## monoclinic RuAg2CuO4 (P2/m, No. 10)
r2SCAN results
atomic volume: 12.6 Å^3/atom

## tetragonal In5SbAs4 (I4/mmm, No. 139)
r2SCAN results
calculated density: 6.867 g/cm³
average nearest-neighbour interatomic distance: 2.825 Å
lattice parameter along the a axis: 4.083 Å
unit-cell edge length c: 28.89 Å
average Sb-site bond length (6 nearest neighbors): 2.937 Å

## ZnZrPd2 (P63/mmc), on the lattice of MgZrPd2
r2SCAN results
average nearest-neighbour interatomic distance: 2.700 Å
average Zn-site bond length (6 nearest neighbors): 2.640 Å

## Sn7Pb2Si5 (R3m)
PBEsol results
formation enthalpy: 0.22 eV per atom

## trigonal MgHg2Te3 (P-3m1, No. 164)
optB88-vdW results
remark: doubtful: it includes the strain energy of another functional's geometry
formation enthalpy: -0.25 eV per atom

## CaB2F8 (P-3m1)
rev-vdW-DF2 results
calculated minimum vertical band gap: 7.821 eV

## orthorhombic MnPd2 (Pnma, No. 62)
LDA results
remark: doubtful: it includes the strain energy of another functional's geometry
formation enthalpy: -0.11 eV per atom

## trigonal Co5Si (P-3m1, No. 164)
PBEsol+DMFT results
maximum long-time d-shell magnetic moment in the paramagnetic phase: 1.415 μB
largest instantaneous d-shell moment m_inst: 1.796 μB
quasiparticle mass enhancement: 2.882

## tetragonal Mg2SnSiN4 (I-42m, No. 121)
PBEsol results
formation enthalpy: -0.78 eV per atom

## cubic NbPt3 (Pm-3m, No. 221)
PBEsol results
atomic volume: 15.4 Å^3/atom
observed: NbPt3 (P21/m): volume 15.35 Å³/atom (diffraction)

## trigonal SrGaSiH (P3m1, No. 156), (10-10)-plane biaxial strain: +2.4%, cell clamped out of plane
PET-MAD-S 1.6+D3(BJ) (machine-learned potential) results
minimum optical phonon frequency ω_min at the Γ point (imaginary modes negative): 118.5 cm^-1

## hexagonal ZrTaCSn (P63mc, No. 186)
BLYP results
D(E) averaged from about 0.4 eV below to about 0.4 eV above E_F: 0.476 states/eV per atom